Computed values

Calculations on VHfS4 in P2/m with HSEsol yield a maximum local spin moment of 0.992 μB.

Calculations on BiSb in P2/m (+4.5% [001]/[010] shear strain) with PBEsol yield a ⟨dNN⟩ of 2.965 Å, a shortest bond length from Sb to its first coordination sphere of 2.906 Å and a maximum first-shell Sb–neighbour separation r_max of 3.508 Å.

Calculations on SbB7P8 in Imm2 with LDA (remark: doubtful: it includes the strain energy of another functional's geometry) yield a formation energy of 0.5 eV atom⁻¹.

Calculations on SnSi9 in I-4m2 with PBE yield a Hill shear modulus of 55.24 GPa, a VRH-averaged elastic modulus E of 135.0 GPa, an elastic stiffness coefficient c11 of 162.2 GPa, an elastic stiffness coefficient c12 of 28.05 GPa and an elastic stiffness coefficient c13 of 52.23 GPa.

With PW91, we obtain for Li8VO6 in R-3 (+2.25% biaxial strain in the (0001) plane, other dimensions held) (remark: doubtful) a near-EF spin polarization of 98.93 %.

With r²SCAN+rVV10, we obtain for AgK2S4Sb in Fddd a harmonic mean of the directional hole effective masses of 1.558 m_0.

With PBE, we obtain for Ga3AlO6 in R3 (+3% biaxial strain in the (0001) plane) a volume of 10 Å3/atom.

Calculations on C3Si2Ta in P3m1 with r2SCAN (remark: doubtful: it includes the strain energy of another functional's geometry) yield a formation energy of -0.2 eV atom⁻¹.

Calculations on B2 YZn in Pm-3m (pressure: 6 GPa) with PBE yield a lattice constant a of 3.479 Å, a calculated density of 6.086 g/cm3, a ⟨dNN⟩ of 3.013 Å, a shortest bond length from Zn to its first coordination sphere of 3.013 Å, a maximum first-shell Zn–neighbour separation r_max of 3.013 Å and a volumetric strain of -8.098 %. As measured, YZn (β' (ordered beta-brass type), Pm-3m) at ambient pressure has a = 3.558 Å (single crystal, 4.2 K, X-ray diffraction).

With HSE06@PBE, we obtain for GeN4Si2 in P21/m (biaxially strained by -2% in the (001) plane) a calculated electronic band gap of 5.2 eV.

With MACE-MPA-0 (machine-learned potential), we obtain for ordered Cs0.5Li0.5TaO3 in R3m a Hill shear modulus of 30.40 GPa, a VRH-averaged elastic modulus E of 83.51 GPa and a VRH Poisson's ratio of 0.373.

With rSCAN, we obtain for AuGa in Cmmm (remark: doubtful: it includes the strain energy of another functional's geometry) a formation energy of -0.1 eV atom⁻¹.

Calculations on CSi in Imm2 with PBE yield a volume of 11 Å3/atom. In the lab, CSi (R3m) shows a volume of 10.33 Å³/atom (diffraction).

With GW (G0W0@PBE), we obtain for HfZrO4 in P-4m2 a calculated electronic band gap of 5.8 eV.

Calculations on alpha-CoO4S (pressure: 3 GPa) with PBE yield a calculated electronic band gap of 0.4 eV.

With PBE, we obtain for Ag3Cu3Sn2 in Pm a formation energy of 0.0 eV atom⁻¹.